{"formula": "In(001) surface", "sg": "Im-3m, #229", "case": "11.4 Å film", "xc": "r²SCAN", "work function Φ [eV]": 3.87, "measured": "In (I4/mmm): work function 4.12 eV"}
{"formula": "Si4Ge3C", "sg": "Cm, #8", "xc": "PBEsol", "density [g/cm³]": 3.950, "average distance from each atom to its closest neighbor [Å]": 2.155, "lattice parameter a [Å]": 13.74, "cell length b [Å]": 3.698, "c-axis length [Å]": 6.367, "conventional-cell β [deg]": 117.2}
{"formula": "Cd2SSe", "sg": "R3m, #160", "case": "antimony on the selenium site, 1 in 7", "xc": "PBE", "lattice parameter a [Å]": 4.289, "c-axis length [Å]": 21.32, "average distance from the dopant site to its 4 nearest neighbors [Å]": 2.773, "relative change in volume per atom [%]": 1.425}
{"formula": "Ruddlesden–Popper Sr3Ti2O7", "sg": "I4/mmm", "case": "Y substituting for Sr (12-fold site), 1 in 6", "xc": "PBE", "remark": "doubtful: the moment doesn't fit the electron count, so bands are partly filled on this k-mesh", "total spin magnetic moment of the cell [Bohr magnetons]": 0.727, "maximum local spin moment [Bohr magnetons]": 0.124}